Simulation summary

compound  space group  case  functional  remark  calculated bandgap [eV]  expt.
trigonal K$_3$NaSe$_2$O$_8$  -  -3% uniaxial strain parallel to [1$\bar{1}$00]  HSE06@PBE  -  5.97  -
Y2C3  I-43d  -1.5% uniaxial strain along [111], other dimensions held  PBEsol  -  0.00  unstrained Y2C3 (Pu2C3 type, I-43d): band gap = 0 eV (a metal, no gap)
CsCl-type silver monobromide  -  -  vdW-DF-C09  doubtful: the gap is so narrow that the bands may be crossed or inverted  0.07  AgBr (Fm-3m): band gap = 2.5 eV (powder, UV-vis diffuse reflectance)
TlPO$_3$ (thallium(I) metaphosphate)  P$\bar{4}$2$_1$c  +0.5% uniaxial strain parallel to [001]  PBEsol  -  3.32  -
zinc-blende gallium monophosphide  -  -  PBE0@PBE  -  2.91  band gap = 2.2 eV (surface-barrier photoresponse)
LiYSe2  R-3m  -  RPBE+U  -  1.49  -
NaBeSb  P6$_3$/mmc  -  PBEsol+D3  -  0.88  -
GaSb$_3$As$_4$  R3m  -  HSEsol  -  0.51  -
AsSbSeTe2  R3m  -  r²SCAN0  doubtful: the step to a band edge, which was taken from another method's bands, may not hold here  0.82  -
InI (indium monoiodide)  -  2D sheet, in-plane uniaxial ε = +1%, ⊥ shortest lattice translation, other dimensions kept constant  LDA  -  1.77  -
Pb2SSe  P4/mmm  +2.4% biaxial strain in the (110) plane  r²SCAN  -  0.67  unstrained PbS0.5Se0.5 (alloy, Fm-3m): band gap = 0.33 eV (300 K)
delta-WN  P-6m2  +2.4% biaxial strain in the (0001) plane, other dimensions held  optB88-vdW  -  0.00  -
Ge$_3$Si$_3$N$_8$  Pm  +1% uniaxial strain parallel to [001]  HSE06@PBE  -  4.63  -
Cu$_2$InGaO$_4$  P2/m  -  PBE  -  0.72  -
AlSb  Pmmn  +1.6% biaxial strain in the (100) plane  PBE  -  0.00  unstrained AlSb (phase not stated): band gap = 1.6 eV (indirect, conduction minimum at X)
TiRuIrAl  P4mm  -  r²SCAN  -  0.00  -
Nb5CN4  P-6m2  at 12 GPa  PBEsol  -  0.00  -
SnCdO$_2$  P4mm  at the lattice parameters of SnZnO$_2$  HSE06@PBE  -  1.03  -
zinc-blende gallium(III) antimonide  -  -  PBE0  -  1.44  band gap = 0.7 eV (sphalerite)
SbGa$_2$AlN$_4$  P$\bar{4}$2m  -  revTPSS  -  0.00  -
SnGeSi$_2$O$_8$  Imm2  at a pressure of 15 GPa  PBE  -  3.24  -
AgTaO$_3$ (silver tantalate)  R$\bar{3}$c  +1.5% uniaxial strain parallel to [1$\bar{1}$00]  HSE06@PBE  -  3.75  -
ScTaO$_4$ (scandium orthotantalate)  Cmc2$_1$  (001) biaxial strain, ε = +1%  PBEsol  -  3.30  -
hexagonal caesium magnesium chloride  -  -  GW (G0W0 from PBE)  -  7.74  band gap = 8.5 eV
SrLaCuO$_4$  Cmmm  (001) biaxial strain, ε = -0.8%  r²SCAN  -  0.00  -
SnSiO$_4$  Cmmm  at a pressure of 4 GPa  HSE06  -  3.86  -
CuO6Pb2Te  I4/m, #87  -  LDA  doubtful: the gap is so narrow that the bands may be crossed or inverted  0.09  -
K3CO3F  R-3c  +1% biaxial strain in the (10-10) plane  HSE06@PBE  -  5.59  -
rock-salt gallium mononitride  -  +1.6% uniaxial strain parallel to [111]  r²SCAN  -  0.97  unstrained GaN (P63mc): band gap = 3.39 eV (bulk)
α-aluminium orthophosphate  -  +3% uniaxial strain parallel to [11$\bar{2}$0]  PBE0@PBE  -  8.29  unstrained AlPO4 (phase not stated): optical gap = 8.1 eV
beta-antimony dioxide  C2/c  -  HSE06@PBE  -  3.34  SbO2 (phase not stated): optical gap = 2.95 eV (UV spectroscopy)
Ge$_3$C$_2$  Imm2  at a pressure of 16 GPa  LDA  -  0.00  -